Cr2BrCl5, two-dimensional (2D) nanosheet
functional: DFT-PBE
remark: doubtful
electron affinity (EA): 4.54 eV

Hf2NbMoN4 in P-6m2, #187, neutral Mo(Hf), relative to the pure elements, supercell of 32 atoms
functional: PET-MAD-S 1.6 (machine-learned potential)
E_f: 2.83 eV

CoNiGe2 in Pmc2_1, #26
functional: DFT-PBE
mean density of states in a window of roughly ±0.4 eV centred on EF: 0.381 states/eV per atom

NbWO4 in Cmmm, (010) surface, 7.0 Å film
functional: DFT-PBEsol
specific surface energy: 1.14 J/m^2

TaSnS4, Bi(Ta) in a sheet, substitution level 1/6
functional: DFT-PBEsol
mean density of states in a window of roughly ±0.4 eV centred on EF: 0.253 states/eV per atom

high-temperature clinoenstatite (MgSiO3)
functional: revPBE
calculated bandgap energy: 4.65 eV
expt.: MgSiO3 (enstatite, Pbca): band gap = 8.8 eV (300 K, normal-incidence specular reflectance)

LuTaO4 in P2/c, #13, La(Lu), substitution level 1/4
functional: DFT-PBEsol
remark: doubtful: it includes the strain energy of another functional's geometry
substitutional energy: 0.13 eV

CdHg3I5Br3 in Pmm2
functional: DFT (LDA)
formation energy per atom: -0.77 eV per atom

Cd4Hg2SSe5 in Cm, #8, neutral S(i), calculated in a cell of 36 atoms
functional: DFT-HSE06
calculated largest eigenvalue gap in the neighborhood of the Fermi level: 1.111 eV
calculated occupied-unoccupied gap: 1.111 eV

MnFePtNi5 in P4/mmm, #123, Li(Ni) (next to 4 Mn and 8 Ni), x_Li = 20%
functional: DFT-PBE
mean density of states in a window of roughly ±0.4 eV centred on EF: 0.716 states/eV per atom
degree of spin polarisation around EF: -25.26 %
M_tot per cell: 9.052 μ_B
maximum atom-resolved spin moment: 3.301 μ_B

RbCd4P3 in C2/m, #12
functional: DFT-PBE
lattice parameter along the a axis: 7.642 angstrom
cell length b: 4.415 angstrom
unit-cell parameter c: 12.60 angstrom
density: 5.011 g cm⁻³
average nearest-neighbor distance: 2.737 angstrom
average distance from P to its 4 nearest neighbors: 2.660 angstrom

Si2CN4 in Aea2, (100) surface, 13.8 Å film
functional: DFT (LDA)
electron affinity (EA): 3.25 eV

In5As2Sb3 in R3m, #160
functional: DFT-PBEsol
remark: doubtful
mean density of states in a window of roughly ±0.4 eV centred on EF: 0.063 states/eV per atom

As2S3, neutral Vac(S) (site 1 of 2) in a sheet, calculated in a cell of 30 atoms
functional: DFT-HSE06
ionization energy: 5.62 eV

3C-SiC in F-43m, #216, (110) face, hydrogen-terminated film, 9.3 Å thick
functional: PBE+D3(BJ)
calculated bandgap energy: 2.23 eV
expt.: bulk SiC (3C, F-43m): band gap = 2.36 eV (300 K)

TiZn, (110) film, about 9 Å thick, with Ni for the outermost Zn
functional: DFT-PBE
work function: 4.10 eV

LaPd2Al2 in P4/nmm, #129
functional: revPBE
remark: doubtful: it includes the strain energy of another functional's geometry
formation energy per atom: -0.84 eV per atom

cubic SrF2 in Fm-3m, (110) surface, 8.2 Å film
functional: DFT-PBEsol
ionization energy: 6.61 eV
expt.: SrF2 (Fm-3m): ionisation energy = 10.96 eV (printed as work function, counted from valence band top)

Cs2LiGaH6 in P-3m1, #164
functional: PET-MAD-S 1.6 (machine-learned potential)
volume: 16.3 Å³/atom

FeCo3, slab cut parallel to the (001) plane, approximately 8 Å thick, {111} in cubic notation, with aluminum replacing the outermost iron
functional: vdW-DF-cx
mean density of states in a window of roughly ±0.2 eV centred on EF: 1.210 states/eV per atom
degree of spin polarisation around EF: -52.48 %
maximum atom-resolved spin moment: 1.478 μ_B

Sc4AlN5 in C2/m, #12
functional: DFT-PBE
isotropic shear modulus μ (Hill approximation): 149.1 GPa
Hill Young's modulus EH: 360.3 GPa
Poisson's ratio νH in the Hill approximation: 0.208
longitudinal wave velocity of the polycrystalline aggregate: 9.809 km/s
polycrystalline shear wave velocity: 5.953 km/s

galena (PbS) in Fm-3m, (001) surface, 12.0 Å film
functional: DFT-PBE
ionization energy: 4.51 eV
expt.: PbS (Fm-3m): ionisation energy = 5 eV (photoemission threshold)

HfTiN2 in Pmmn, (010) surface, 8.8 Å film
functional: rev-vdW-DF2
remark: doubtful: it includes the strain energy of another functional's geometry
specific surface energy: 1.91 J/m^2

Co3Fe2Pt in Pmm2, #25
functional: EAM (force field)
volume: 11.7 Å³/atom

MoSTe in R3m, #160, two-dimensional (2D) nanosheet, 2-layer stack
functional: PBE+D3(BJ)
average nearest-neighbor distance: 2.518 angstrom
thickness t measured between outermost atomic centres: 9.761 angstrom
average layer-to-layer distance: 6.371 angstrom

Pd6ZnPb in P4/mmm, #123, neutral Pd(Pb), calculated in a cell of 32 atoms
functional: DFT-PBEsol
mean density of states in a window of roughly ±0.4 eV centred on EF: 0.889 states/eV per atom

CrSi2-type TaGe2
functional: DFT-r2SCAN
remark: doubtful: it includes the strain energy of another functional's geometry
formation energy per atom: -0.19 eV per atom

CsRb in P2_1/m, #11, (010) face, 16.8 Å slab
functional: DFT-PBEsol
specific surface energy: 0.08 J/m^2

tetragonal SnO, two-dimensional (2D) nanosheet, 3-layer stack
functional: rev-vdW-DF2
calculated bandgap energy: 0.72 eV
expt.: SnO (P4/nmm): optical gap = 4.2 eV (nanostructure, 1 layer, electron energy-loss onset)

NbW in Pm, #6
functional: DFT (LDA)
calculated bandgap energy: 0.00 eV

TiSi2TaC4 in P3m1, #156
functional: DFT-r2SCAN
remark: doubtful: the average over energy may be far from the value at the Fermi level itself, and can even change the other way
mean density of states in a window of roughly ±0.4 eV centred on EF: 0.206 states/eV per atom

GeCSi10 in P1, #1, neutral Vac(Si) (site 3 of 10), calculated in a cell of 36 atoms
functional: DFT-PBE
mean radial displacement of the defect's first coordination shell (positive outward): -0.319 angstrom
largest displacement of a host atom: 0.726 angstrom